Compound & Symmetry & Case & Method & Remark & Result & experimental value \\
\hline
BaMg4Ga2Pb & P4/mmm, #123 & - & DFT-HSE06 & - & density of states within about 0.2 eV of the Fermi level 0.311 states/eV per atom; shear modulus (Hill average) 28.05 GPa; Young's modulus (Hill average) 67.98 GPa; elastic constant C11 72.54 GPa; elastic constant C12 21.04 GPa; elastic constant C13 23.43 GPa & - \\
Pt5InGa & P4/mmm, #123 & - & DFT-HSE06 & - & density of states within about 0.2 eV of the Fermi level 0.478 states/eV per atom & - \\
ordered VGe0.25Sn0.75 & P-43m, #215 & - & AM05 & not the ground state & density of states within about 0.2 eV of the Fermi level 2.760 states/eV per atom; spin polarisation near the Fermi level 43.34 %; largest spin moment on one atom 1.530 μB & - \\
MnCdSe2 & R-3m, #166 & in the unit cell of MnHgSe2 & DFT (LDA) & - & density of states within about 0.2 eV of the Fermi level 0.473 states/eV per atom; mean Fermi velocity 3.747 10⁵ m/s; spin polarisation near the Fermi level -14.15 %; largest spin moment on one atom 3.058 μB & - \\
Ba2P & I41/amd & - & optB88-vdW & - & density of states within about 0.2 eV of the Fermi level 0.700 states/eV per atom & - \\
HfRuSn & F-43m & - & DFT-r2SCAN & - & density of states within about 0.2 eV of the Fermi level 1.351 states/eV per atom; mean Fermi velocity 3.100 10⁵ m/s; Drude plasma energy (mean over directions) 4.542 eV; resistivity times mean free path, ρλ (mean over directions) 8.887 10⁻¹⁶ Ω m² & - \\
HfIrCu & Cmcm, #63 & -2.25% biaxial (010) strain at constant perpendicular cell length & DFT-PBEsol & - & density of states within about 0.2 eV of the Fermi level 0.518 states/eV per atom; energy relative to the unstrained cell 24.63 meV/atom; mean in-plane stress, positive in tension -11.84 GPa & - \\
Ti3Cu4 & I4/mmm, #139 & -1% uniaxial strain parallel to [001] & HISS & - & density of states within about 0.2 eV of the Fermi level 0.304 states/eV per atom; spin polarisation near the Fermi level 4.57 %; largest spin moment on one atom 0.684 μB; energy relative to the unstrained cell 0.663 meV/atom; uniaxial stress, positive in tension -1.498 GPa & unstrained Ti3Cu4 (I4/mmm): ordered moment = 0.17 μB (single crystal, for Ti, 5 K, single-crystal neutron diffraction) \\
BaYTe2 & R-3m, #166 & - & DFT-HSE06 & - & density of states within about 0.2 eV of the Fermi level 0.415 states/eV per atom; mean Fermi velocity 6.125 10⁵ m/s & - \\
SnGe3C2 & P3m1 & +0.8% biaxial strain in the (0001) plane & DFT (LDA) & - & density of states within about 0.2 eV of the Fermi level 0.115 states/eV per atom & - \\
Ti4AuAg & P4/mmm & - & DFT (LDA) & - & density of states within about 0.2 eV of the Fermi level 0.623 states/eV per atom & - \\
Rh2Sb & Fm-3m, #225 & - & DFT (LDA) & - & density of states within about 0.2 eV of the Fermi level 0.398 states/eV per atom; mean Fermi velocity 7.317 10⁵ m/s & - \\